First-principles data

intermetallic Cs₆TlPb₈ (R-3), element: Pb
functional: r2SCAN, initial state alone
average Pb 4f7/2 binding energy in the initial-state approximation: 136.70 eV
span of 4f7/2 core-level energies over all lead sites without final-state effects: 0.05 eV

anti-K2NiF4-type K₄OBr₂
functional: DFT (r2SCAN)
crystallographic density Dx: 2.51 g/cm^3
ΔE vs. competing phases: -2 meV atom⁻¹

Na₆SeI (Amm2)
functional: r2SCAN+rVV10
volume: 33.1 Å³/atom

intermetallic Ti₂W₄Tc (Amm2)
functional: DFT (r2SCAN)
E_form: -0.19 eV per atom

Li₆O(PO₄)Br (F-43m)
functional: DFT (r2SCAN)
volume: 10.9 Å³/atom

CoAlV2O8 (Cm), no spin
functional: DFT (r2SCAN)
calculated smallest direct gap: 1.18 eV

rubidium beryllium fluoride RbBe₂F₅ (P31m)
functional: DFT (r2SCAN)
largest squared coupling factor of the longitudinal thickness mode: 3.3 %
piezoelectric charge coefficient d33 along the direction of its maximum: 6.9 pC/N
e33,max: 0.18 C/m2
highest e31,f of a substrate-clamped film: 0.11 C/m2
piezoelectric voltage coefficient g33 along the direction of its maximum: 183.2 mV m/N
maximum energy harvesting figure of merit e31,f²/ε: 0.3 GPa

potassium sodium niobium oxide KNaNb₂O₆ (R3m)
functional: DFT (r2SCAN)
crystallographic density Dx: 4.48 g/cm^3
ΔE vs. competing phases: 14 meV atom⁻¹
atomization energy per atom: 5.93 eV per atom
lab value: K0.5Na0.5NbO3 (alloy, Amm2): density 4.46 g/cm³ (hot-pressed, dense ceramic)

Cd3HfCl6 (C2/m)
functional: rev-vdW-DF2
volume: 26.6 Å³/atom

AlS4 (I41/amd)
functional: DFT (LDA)
absorption length at 30.4 nm (TDDFT): 377.2 nm
absorption length at 58.4 nm (TDDFT): 18.4 nm
R(30.4 nm) from TDDFT: 0.21 %
R(58.4 nm) from TDDFT: 8.8 %
α⁻¹(30.4 nm)/α⁻¹(58.4 nm): 20.5

KNa2S (P-3m1)
functional: phonons alone in PBEsol, at 300 K
electron mean free path λ (300 K): 29.7 nm

Nb2O5 (C2)
functional: DFT (PBEsol)
volume: 13.7 Å³/atom
lab value: Nb2O5 (C2/c): volume 11.91 Å³/atom (diffraction)

ScC2O3 (P-1)
functional: r2SCAN+rVV10
lowest optic-mode frequency ω_opt,min: 134 cm⁻¹
ω_max(Γ) with LO–TO splitting: 1833 cm⁻¹
combined spectral width of the hyperbolic regions: 615 cm⁻¹
lowest polar phonon frequency: 134 cm⁻¹

K2SnSi2O7 (R-3)
functional: DFT (r2SCAN)
ε∞: 2.78

alpha-SnS (Pnma)
functional: DFT (r2SCAN)
crystallographic density Dx: 4.91 g/cm^3
ΔE vs. competing phases: 11 meV atom⁻¹
atomization energy per atom: 3.56 eV per atom
lab value: density 5.22 g/cm³ (herzenbergite), cohesive energy 682 kJ/mol, or 3.53 eV per atom (heats of formation)

sodium barium strontium hydride Na₂BaSrH₆ (R3)
functional: DFT (r2SCAN)
bulk modulus: 20 GPa

GeSb (Fm-3m)
functional: r2SCAN, from the optical spectrum
free-carrier plasma frequency ωp: 10.91 eV

indium telluride In₄Te₅ (P-3m1)
functional: r2SCAN+rVV10
net magnetization: 0.00 μB/atom

AgScSe2 (Fd-3m)
functional: r2SCAN+rVV10
crystallographic density Dx: 5.96 g/cm^3
atomization energy per atom: 4.44 eV per atom
lab value: AgScSe2 (orthorhombic, AgErSe2 type, P212121): density 5.33 g/cm³ (X-ray density)

rubidium sodium tantalum oxide Rb₂NaTa₃O₉ (Amm2), no spin
functional: DFT (r2SCAN)
volume: 12.9 Å³/atom

thallium iron sulfide TlFeS₂ (I-4m2)
functional: r2SCAN+rVV10
highest magnetic moment on any atom: 3.36 μB
Js: 0.00 T
E(lowest non-FM order) − E(FM): -499 meV per magnetic atom
lab value: TlFeS2 (C2/m): ordered moment 1.85 μB (powder, for Fe, neutron diffraction)

LiCaVO4 (Cmcm), temperature: 300
functional: DFT (r2SCAN)
phonon thermal conductivity along the c axis at room temperature from r2SCAN Boltzmann transport calculations: 5.71 W/mK

BaZnB2O5 (C2)
functional: DD-r2SCANH with spin-orbit coupling
calculated energy band gap: 7.38 eV

Pb₂SbCl (P6₃/mmc)
functional: r2SCAN with spin-orbit coupling
E_inv (r2SCAN, negative for inverted bands): -0.98 eV